Simulation summary

crystal, space group, method, remark, cell volume per atom [A^3/atom], experiment
monoclinic Al4Ga6As3NP6, No. 5, DFT (PBEsol), -, 19.7, -
monoclinic InBiS3, No. 8, rev-vdW-DF2, -, 24.3, -
monoclinic AlCuSeTe, No. 9, MS0, -, 24.1, -
monoclinic SnSr2Te3, No. 15, HSE06 hybrid DFT, -, 36.3, -
tetragonal CdLiCsTe2, No. 119, r2SCAN meta-GGA, -, 34.5, -
cubic SnCoRhTi, No. 216, PET-OMat-S (machine-learned potential), not the ground state, 15.2, -
TaCo4Al3, I4/mmm, r2SCAN meta-GGA, -, 12.2, -
monoclinic MoMgF6, No. 12, CHGNet 0.3.0+D3(BJ) (machine-learned potential), -, 13.2, -
orthorhombic Al2Au3, No. 62, r2SCAN meta-GGA, -, 17.7, -
orthorhombic iridium diboride (IrB2), No. 59, TM, -, 9.4, -
Cu4CoSn2S7, C2, HSE06 hybrid DFT, not the ground state, 20.1, -
orthorhombic Zn5PtLa6, No. 65, DFT (PBEsol), -, 24.9, -
Ba4TeSeH4, Cmmm, DFT-LDA, -, 23.7, -
orthorhombic potassium niobate (KNbO3), No. 38, optB88-vdW, -, 13.1, volume = 12.94 Å³/atom (diffraction)
orthorhombic Hf4O, No. 43, MACE-MPA-0 (machine-learned potential), -, 18.4, -
monoclinic CsCl2, No. 12, DFT (PBEsol), -, 37.6, -